Cs2PdSeTe (Imm2), neutral Cu interstitial, 35-atom cell, from the pure elements by PET-OMAD-S (machine-learned potential) -> formation energy 1.43 eV
HfZrWIr (F-43m) by r2SCAN -> density of states N(E) averaged over approximately EF ± 0.4 eV 0.799 states/eV per atom
(1 0 1)-oriented tetragonal rutile VO₂ surface, d_slab = 11.9 Å by r2SCAN -> magnetic moment 0.33 μ_B/atom
Bi₂MgO₆ (P4₂/mnm) by r2SCAN0 -> calculated widest band gap in the vicinity of the Fermi level 2.400 eV, calculated highest occupied to lowest unoccupied eigenvalue gap 2.400 eV [measured: optical gap 1.61 eV (diffuse reflectance)]
Ru₂Ca₂O₇ (I4₁/amd), substitutional indium impurity at the ruthenium site, substituted fraction x = 1/8 by vdW-DF2 (remark: doubtful: it includes the strain energy of another functional's geometry) -> ΔE_sub 1.09 eV
U3Si (I4/mcm) by PBEsol -> enthalpy of formation -0.24 eV atom⁻¹ [measured: formation enthalpy -100 kJ/mol (fluorine bomb calorimetry)]
PbBa₂SrTe₄ (P2/m) by r2SCAN -> hole eff. mass (directional harmonic avg.) 0.637 m_0
Fe₂LaSi, slab model of the (112̄0) surface, thickness: approx. 8 Å, indexing: ordered cell, substitution: Mn for outermost Fe by HSE06 (remark: doubtful) -> work function 3.62 eV
Ir₃Ca₅O₁₂ (P6̄2m) by r2SCAN -> density of states N(E) averaged over approximately EF ± 0.4 eV 0.499 states/eV per atom, G_VRH 72.67 GPa, polycrystalline Young's modulus (Hill) 185.2 GPa, elastic constant C11 213.1 GPa, elastic constant C12 88.31 GPa, elastic constant C13 70.05 GPa
SrMg2Ag2Sn2 (R-3m), (10-10) surface, 5.4 Å film by MACE-MPA-0 (machine-learned potential) -> surface energy per unit area 0.67 J/m2
(1 0 1)-oriented GaNi₂Sc₃ surface (P4/mmm), d_slab = 12.0 Å by HSE06 -> calculated band-gap energy 0.00 eV
rock-salt YS (Fm-3m) by r2SCAN -> a-axis lattice constant 5.525 angstrom, mass density 4.763 g/cm^3, mean nearest-neighbor separation 2.763 angstrom, shortest interatomic contact 2.763 angstrom [measured: a = 5.496 Å (cubic), density 4.92 g/cm³ (cubic)]